Simulation summary

Ti3GeO8 (space group Cmmm) | HSEsol | volume: 9.8 Å³ per atom
intermetallic RhCu3 (space group I4/mmm) | r2SCAN meta-GGA | energy of formation: 0.04 eV per atom
rhombohedral Y2Fe17(10-11) slab (space group R-3m) | r2SCAN meta-GGA | work function: 3.79 eV
intermetallic Y3Pt5Cu2(3 1 1) slab (space group P4/mbm) | the study of adsorption in HSE06+D4 (starting from r2SCAN's structures) | adsorption energy of CO by HSE06+D4: -1.93 eV
PbSnTe2 (lead tin telluride) (space group P4/mmm) | HSE06 hybrid DFT | calculated least direct gap: 0.28 eV | calculated band gap with spin-orbit coupling: 0.00 eV
Cd2GeSe4 (space group I-4) | HSE06 hybrid DFT | calculated band gap: 1.93 eV
La2CoPtO6 (space group P21/c) | r2SCAN+U | density: 8.25 g/cm³ | energy above competing phases: -36 meV/atom
intermetallic LaSn5 (space group Pmma) | r2SCAN+rVV10 | bulk modulus: 55 GPa
Fe2CrAl (space group Fm-3m), no spin | r2SCAN+rVV10 | volume: 10.9 Å³ per atom
ScIr3B (scandium iridium boride) (space group Pm-3m) | r2SCAN+rVV10 | shear modulus: 136 GPa | Young's modulus: 349 GPa
RbCu3O2 (rubidium copper oxide) (space group P-3m1) | r2SCAN meta-GGA | volume: 19.4 Å³ per atom
Ni8GeSi7 (space group P-1), interstitial F | r2SCAN meta-GGA | volume that one added F atom takes up: 15.5 Å³ | change of the cell's net moment with one F atom added: 0.00 μB
Sc6Ga2O (space group Fm-3m), (110) surface | r2SCAN+rVV10 | surface energy: 1.45 J/m²
Zr5SnSb3 (space group P63/mcm), (11-20) surface | r2SCAN meta-GGA | surface energy: 1.11 J/m²
intermetallic CoAl4 (space group Imma) | r2SCAN meta-GGA | energy of formation: -0.26 eV per atom [experiment: CoAl4 (γ): formation enthalpy -161 kJ/mol]
intermetallic Ag3Cd (space group I4/mmm) | r2SCAN+rVV10 | volume: 17.6 Å³ per atom
Pb2ZrTiO6 (space group P4mm), interstitial F | r2SCAN meta-GGA (remark: with one O atom pushed out of its site, with the framework broken) | binding energy of one added F atom: 0.43 eV
Ra3Zr2O7 (space group I4/mmm) | r2SCAN meta-GGA | bulk modulus: 120 GPa
NbGaSi (niobium gallium silicide) (space group Cmcm) | r2SCAN meta-GGA | shear modulus: 113 GPa | Young's modulus: 273 GPa
Ag2HgSiSeS3 (space group Cm) | r2SCAN+rVV10 | elongation of the equilibrium shape: 1.1 | share of the equilibrium shape on its main form of face: 31 % | sphericity of the equilibrium shape: 0.927
YMg2Ga4 (space group Immm), (010) surface | r2SCAN meta-GGA (remark: on (010), next to Ga and Mg) | barrier to splitting gaseous H2 in r2SCAN: 0.969 eV | transition-state energy for splitting H2 in r2SCAN: 0.97 eV
ordered Mg0.25Zn0.75O (space group Cm), start: r²SCAN | G0W0 from r2SCAN | least direct gap by G0W0 from r2SCAN: 3.69 eV | excess of the least direct gap over the band gap by G0W0 from r2SCAN: 0.00 eV [experiment: Mg0.25Zn0.75O (alloy, P63mc): band gap 3.83 eV (film, optical absorption)]
Sr15NiCo8Nb8O48 (space group P1) | r2SCAN+U | volume: 12.4 Å³ per atom
SnNbO4 (tin niobium oxide) (space group Cm), nitrogen-on-oxygen substitution (N_O) | the study of a defect (r2SCAN, against HSE06's band edges) | defect's formation energy in mid-gap, under the growth that favours it: 1.42 eV